DFT results

1. mohite (Cu$_2$SnS$_3$): AM05 theoretical band gap 0.0 eV
2. stibnite Sb$_2$S$_3$ [Pnma], at the r2SCAN+rVV10 geometry: B3LYP theoretical band gap 2.3 eV [experimental value: band gap = 1.68 eV]
3. zircon-type DyVO$_4$: PBE (remark: 4f levels left out) theoretical band gap 2.9 eV [experimental value: band gap = 3.65 eV (powder, diffuse reflectance)]
4. Cs$_3$Bi$_2$I$_6$Cl$_3$ [P$\bar{3}$m1], at the r2SCAN+rVV10 geometry: G₀W₀@r2SCAN theoretical band gap 3.4 eV [experimental value: optical gap = 2.07 eV]
5. CaZnOS [P6$_3$mc]: rVV10 theoretical band gap 2.5 eV [experimental value: optical gap = 4.5 eV (the peak of the host exciton's band, not its onset, at 10 K, by luminescence excitation spectroscopy, on a powder)]
6. TbMnO3 [Pnma]: HSEsol (remark: 4f levels left out) theoretical band gap 2.8 eV [experimental value: smallest direct gap = 1.7 eV (single crystal, 295 K, ellipsometry)]
7. spinel ZnGa2O4 [Fd-3m], on the r2SCAN structure: HSE06 theoretical band gap 4.4 eV
8. cotunnite-type SrH$_2$ [Pnma]: rVV10 theoretical band gap 3.2 eV
9. scandium chloride ScCl$_3$ [R$\bar{3}$]: r2SCAN+D3 theoretical band gap 4.1 eV
10. thallium oxide Tl$_2$O [R$\bar{3}$m]: revTPSS theoretical band gap 0.4 eV
11. triclinic CuWO4 [P-1], on the r2SCAN structure: HSE06 theoretical band gap 3.6 eV [experimental value: band gap = 2.3 eV (triclinic, wolframite-related, 300 K, optical absorption)]
12. TlInP$_2$Se$_6$ [P$\bar{1}$]: r2SCANh theoretical band gap 2.4 eV
13. Rb$_3$Ta$_2$AsS$_{11}$ [Cc], at the r2SCAN+rVV10 geometry: mTASK theoretical band gap 2.8 eV [experimental value: optical gap = 2.21 eV (powder, electronic absorption spectroscopy)]
14. PbBiO2Cl [Cmcm], on the r2SCAN structure: r2SCANh theoretical band gap 3.2 eV [experimental value: optical gap = 2.45 eV (at an unstated temperature, by diffuse reflectance, on a powder)]
15. demicheleite-(Cl) (BiSCl) [Pnma]: HSE06 (remark: it relaxed far from the starting structure) theoretical band gap 2.7 eV [experimental value: band gap = 1.89 eV (experimental value quoted from Springer Materials)]
16. matlockite-type SrClF: r2SCANh theoretical band gap 7.3 eV
17. 2H-WSe2 [P63/mmc]: r2SCAN+D3 theoretical band gap 1.1 eV [experimental value: band gap = 1.2 eV (2H, bulk, indirect)]
18. bixbyite La$_2$O$_3$: vdW-DF2 theoretical band gap 3.2 eV [experimental value: La2O3 (C-form, Ia-3): optical gap = 5.6 eV (film, onset of strong absorption, UV absorption edge)]
19. AgBiP$_2$Se$_6$ [R$\bar{3}$]: r2SCANh theoretical band gap 2.3 eV [experimental value: band gap = 1.44 eV (single crystal, optical transmission)]
20. KNb3O8 [Cmcm], on the r2SCAN structure: mTASK theoretical band gap 3.8 eV [experimental value: optical gap = 3.7 eV (at an unstated temperature, on a powder)]
21. MgBr2 [P-3m1]: optB86b-vdW theoretical band gap 4.2 eV [experimental value: band gap = 8.2 eV]
22. lithium yttrium fluoride LiYF$_4$ [I4$_1$/a], structure relaxed at the r²SCAN level: PBE0 theoretical band gap 11.1 eV [experimental value: band gap = 10.3 eV (scheelite, single crystal)]
23. Tl4Nb2S11 [P-1], on the r2SCAN+rVV10 structure: HISS theoretical band gap 2.1 eV
24. Cs2Hg3I8 [Cm], on the r2SCAN+rVV10 structure: G₀W₀@r2SCAN, plus r2SCAN's shift by spin-orbit coupling theoretical band gap 3.0 eV